Simulation summary

In6P5As (space group Cm); PET-OMAD-S (machine-learned potential); wavenumber of the lowest-lying optical phonon at the Brillouin zone centre (negative if imaginary) 49.63 cm^-1
rorisite (CaFCl) (space group P4/nmm); AM05; wavenumber of the lowest-lying optical phonon at the Brillouin zone centre (negative if imaginary) 135.7 cm^-1
Cd3 Mg1 O6 Zn2 (space group P31m), -0.5% uniaxial strain along [11-20]; MACE-MPA-0 (machine-learned potential); volume 15 A^3/atom
baddeleyite (zirconia), +0.8% biaxial strain in the (100) plane; GGA-PBE; largest Zr–ligand distance in the first coordination shell 2.327 angstrom; strain along the (100) plane normal -0.595 %
Ag2 Cu1 Sn1 (space group P3m1); r2SCAN+rVV10 (remark: doubtful); near-Fermi-level density of states (DOS, window half-width ≈ 0.2 eV) 0.304 states/eV per atom
cubic sodium tantalate; PW91; volume 12 A^3/atom; vs measured: volume 12.15 Å³/atom (diffraction)
C2 Ge1 Sn3 (space group P63mc), -0.75% biaxial strain in the (0001) plane; GGA-PBEsol; volume 19 A^3/atom
Ga3 P2 Sb1 (space group P3m1); DFT-LDA; arithmetic mean of the Voigt and Reuss shear moduli 42.07 GPa; Hill Young's modulus E_H 106.0 GPa; single-crystal elastic constant C11 132.7 GPa; single-crystal elastic constant C12 49.49 GPa; single-crystal elastic constant C13 35.85 GPa; single-crystal elastic constant C33 153.7 GPa
cadmium tin nitride (CdSnN2) (space group R3m); MACE-MPA-0 (machine-learned potential); formation energy from the elements 0.3 eV/atom
Ba1 Mg1 O6 Ti2 (space group R3m); GGA-PBEsol; harmonic average of the effective mass of holes over crystal directions 1.378 m_0
NaCl-type sodium hydride; HSE; calculated minimum direct band gap 5.778 eV
lithium bromide (LiBr), 2D slab, +3.2% biaxial strain in its plane; PET-OMat-S (machine-learned potential); wavenumber of the lowest-lying optical phonon at the Brillouin zone centre (negative if imaginary) 62.58 cm^-1
Cs2Sn2Br3I3 (space group Pmmm); DFT-LDA (remark: doubtful); arithmetic mean of the Voigt and Reuss shear moduli 9.10 GPa; Hill Young's modulus E_H 24.05 GPa; Poisson's ratio from the Hill-averaged bulk and shear moduli 0.322; longitudinal sound velocity v_l (polycrystalline) 2.760 km/s; shear sound speed (polycrystalline) 1.415 km/s; Debye temperature (elastic) 136.8 K
Co2 Mo1 Rh1 (space group P3m1); GGA-PBEsol; near-Fermi-level density of states (DOS, window half-width ≈ 0.2 eV) 1.153 states/eV per atom; Fermi-surface average of v_F 3.123 10⁵ m/s; DOS spin polarization near E_F -19.15 %; max. atomic spin moment m_s 1.639 Bohr magnetons; Drude ħω_p (rms average over x, y and z) 5.636 eV; basal-plane Drude plasma energy ħω_p 6.040 eV
Ge7 Si1 (space group Pmm2), +0.75% shear strain between [100] and [010]; MACE-MPA-0 (machine-learned potential) (remark: without LO-TO splitting); highest optical phonon frequency at Γ 346 cm^-1
C1 N3 Ti2 Zr2 (space group R-3m); r²SCAN; near-Fermi-level density of states (DOS, window half-width ≈ 0.2 eV) 0.330 states/eV per atom
B4 Fe2 Mo1 (space group Immm), -0.5% uniaxial strain along [010]; GGA-PBEsol; largest B–ligand distance in the first coordination shell 2.060 angstrom; average transverse strain 0.170 %
WMoSeSTe2 (space group P3m1), +1.6% uniaxial strain along [11-20]; GW (G₀W₀@LDA) (remark: doubtful); calculated band gap 0.9 eV
Ge1 Si1 Ti1 (space group C2/c); PET-OMat-S (machine-learned potential); formation energy from the elements -0.5 eV/atom
Ga1 Lu1 O3 (space group R3); GGA-PBEsol; arithmetic mean of the Voigt and Reuss shear moduli 67.45 GPa; Hill Young's modulus E_H 175.9 GPa; single-crystal elastic constant C11 309.7 GPa; single-crystal elastic constant C12 121.6 GPa; single-crystal elastic constant C13 75.46 GPa; single-crystal elastic constant C33 215.3 GPa
C1 Ge2 O2, 2D slab, +1.5% biaxial strain in its plane; GGA-PBEsol; ionization energy 7.5 eV
yttrium orthoferrite (YFeO3) (space group Pm-3m), on the lattice of YAlO3; GGA-PBE; near-Fermi-level density of states (DOS, window half-width ≈ 0.2 eV) 0.487 states/eV per atom; DOS spin polarization near E_F -67.70 %; max. atomic spin moment m_s 2.126 Bohr magnetons
In1 N10 Sc8 Y1 (space group P-1); MACE-MPA-0 (machine-learned potential); arithmetic mean of the Voigt and Reuss shear moduli 140.2 GPa; Hill Young's modulus E_H 332.9 GPa; Poisson's ratio from the Hill-averaged bulk and shear moduli 0.187; longitudinal sound velocity v_l (polycrystalline) 8.633 km/s; shear sound speed (polycrystalline) 5.357 km/s; Debye temperature (elastic) 769.0 K
O6 Pb2 Sn1 Zr1 (space group R3m), -0.8% biaxial strain in the (0001) plane; DFT-LDA; volume 14 A^3/atom